We ran PET-OMAD-S (machine-learned potential) on wurtzite gallium arsenide and found that its mean atomic volume is 22.7 A^3/atom. When GaAs (F-43m) is measured, the volume is 22.59 Å³/atom (diffraction). When a neutral Sb interstitial (Sb_i) in monoclinic Bi2Sb2STe5 [Cm, No. 8] (30-atom supercell, elemental reference states) is calculated with PET-MAD-S 1.6+D3(BJ) (machine-learned potential), the formation energy is 1.64 eV. When a (110)-oriented D03 Fe3Ga surface [Fm-3m, No. 225] (t_film = 8.0 Å) is calculated with MACE-MPA-0 (machine-learned potential), the surface energy σ is 1.87 J m⁻². When a (11-20)-oriented trigonal PtSeTe surface [P3m1, No. 156] (t_film = 7.9 Å) is calculated with DFT-PBE, the surface energy σ is 0.77 J m⁻². When In on the Ag site (InAg) in hexagonal CaAgGe [P-62m, No. 189] (x_In = 11.1%) is calculated with DFT-PBEsol, the electronic density of states near the Fermi level (within about 0.4 eV) is 0.471 states/eV per atom. When monoclinic InGa3As2Sb2 [Cm, No. 8] is calculated with SevenNet-0 (machine-learned potential), the elastic-constant Debye temperature TD is 198.9 K. We ran DFT-HSE06 on the (11-20) surface of SnSiC2 [P63mc] (8.4 Å film) and found that its E_vac − E_VBM is 5.16 eV. When a neutral Al monovacancy (VAl) in rhombohedral GaAlAsSb [R3m, No. 160] (28-atom supercell, elemental reference states) is calculated with DFT (LDA) (remark: doubtful: it includes the strain energy of another functional's geometry), the formation energy is 3.48 eV.